Calculated properties

At the DFT (PBE) level, Ta3SnS6 [#193] (biaxial ε∥ = -2%, (0001) plane) shows a volume per atom of 20.8 Å3/atom.

At the rSCAN level, W3ZrS4Se4 [#187] (biaxial ε∥ = +2.4%, (0001) plane) shows a density of states N(E) averaged over approximately EF ± 0.4 eV of 0.139 states/eV per atom.

According to PBE+U, SrV3O7 [#59] has a volume per atom of 14.7 Å3/atom. In the lab, it shows a volume of 13.45 Å³/atom (262 K, diffraction).

According to r2SCAN meta-GGA, BaFe2PbO6 [#123] has a calculated band gap of 0.00 eV.

According to GFN1-xTB (tight binding), SiGe [P63/mmc] has a bulk modulus B0 of 104 GPa.

At the MEAM (force field) level, Fe2Mn [#164] (remark: not the ground state) shows a C44 of 31.46 GPa.

At the DFT-LDA level, a sheet of GeSSe (-1.5% biaxial strain in its plane) shows a strain-induced change in total energy of 3.450 meV atom⁻¹ and a mean normal membrane stress (tension positive) of -1.014 N/m.

At the LDA (VWN) level, Mn3Rh3Sn2 [#99] shows a density of states N(E) averaged over approximately EF ± 0.2 eV of 1.024 states/eV per atom, a spin polarisation in the vicinity of the Fermi level of -0.38 % and a highest spin magnetic moment among all atomic sites of 2.826 Bohr magnetons.

According to revPBE, Co3Fe [Pm-3m] (on the lattice of Pt3Fe) has a net spin moment of 2.10 μB/atom.

According to DFT (PBEsol), TaTi2VSi4 [#25] (at p = 16 GPa) has a volume per atom of 13.0 Å3/atom.

At the DFT (PBEsol) level, ordered Hf0.5Zr0.5 [#187] (biaxial ε∥ = -1.5%, (0001) plane) shows a density of states N(E) averaged over approximately EF ± 0.2 eV of 1.011 states/eV per atom, a Fermi velocity averaged over the Fermi surface of 3.182 10⁵ m/s, a strain-induced change in total energy of 5.899 meV atom⁻¹ and a ⟨σ∥⟩ (tension positive) of -2.799 GPa.

At the DFT (PBE) level, GeZr4O10 [#139] shows a calculated smallest valence-to-conduction band gap at the same k-point of 0.607 eV.

According to HSE06@PBE, ordered Cd0.5Zn0.5S [#160] (uniaxial [0001] strain of -2.4%) has a calculated smallest valence-to-conduction band gap at the same k-point of 2.388 eV.

At the r2SCAN meta-GGA level, NbRuCoAl [#99] shows a volume per atom of 13.8 Å3/atom.

At the DFT (PBEsol) level, Co2NiCu2 [#44] (biaxial ε∥ = +0.5%, (010) plane) shows a net spin moment of 0.76 μB/atom.

At the DFT (PBEsol) level, ZnCr2O4 [Fd-3m] (spins ferromagnetic) shows a cell length a of 8.301 Å, a mass per unit volume of 5.419 g/cm^3 and a ⟨dNN⟩ of 1.972 Å. Measurements on ZnCr2O4 (cubic, Fd-3m) find a density of 5.3 g/cm³ (288 K). Measurements on ZnCr2O4 (spinel, Fd-3m) find a = 8.32 Å.

At the DFT (PBE) level, Mn6FeNi7 [P4/mmm] (-4.5% biaxial strain in the (001) plane, other dimensions held) shows a density of states N(E) averaged over approximately EF ± 0.4 eV of 0.928 states/eV per atom, a spin polarisation in the vicinity of the Fermi level of -46.71 %, a highest spin magnetic moment among all atomic sites of 3.392 Bohr magnetons and a ⟨σ∥⟩ (tension positive) of -17.25 GPa.

According to DFT (PBE), Cd2Zn3S5 [R3m] has an electron effective mass of 0.14 m_e.

According to DFT-LDA, a two-dimensional crystal of Lu2CNIBr (remark: doubtful) has a work function φ of 4.82 eV.

At the DFT (PBE) level, Mo3ZnN [#221] shows a mass per unit volume of 8.839 g/cm^3, a ⟨dNN⟩ of 2.221 Å, a cell length a of 4.101 Å and a mean distance d_avg of the 2 nearest atoms from the Mo site of 2.051 Å.

According to DFT (PBEsol), ordered In0.5Al0.5Sb [#156] (uniaxial [11-20] strain of +0.75%) has a strain-induced change in total energy of 0.365 meV atom⁻¹ and a uniaxial stress (tension positive) of 0.493 GPa.

According to DFT-LDA, Co2PtPd [#47] (biaxial ε∥ = +0.75%, (001) plane) has a density of states N(E) averaged over approximately EF ± 0.2 eV of 1.236 states/eV per atom, a Fermi velocity averaged over the Fermi surface of 2.992 10⁵ m/s, a spin polarisation in the vicinity of the Fermi level of -67.90 % and a highest spin magnetic moment among all atomic sites of 1.787 Bohr magnetons.

According to MACE-MPA-0 (machine-learned potential), Ba2CaMoO6 [Fm-3m] (at 3 GPa) has a volume per atom of 14.9 Å3/atom. When Ba2CaMoO6 (Fm-3m) at ambient pressure is measured, the volume is 14.71 Å³/atom (diffraction).

At the DFT-LDA level, tausonite (SrTiO3) (uniaxially strained by +2.4% along [111], zero transverse strain) (remark: without LO-TO splitting) shows a highest Γ-point phonon frequency of 544 cm^-1. When unstrained SrTiO3 (cubic perovskite, Pm-3m) is measured, the highest zone-centre phonon is 544 cm⁻¹ (single crystal, 300 K, infrared ellipsometry).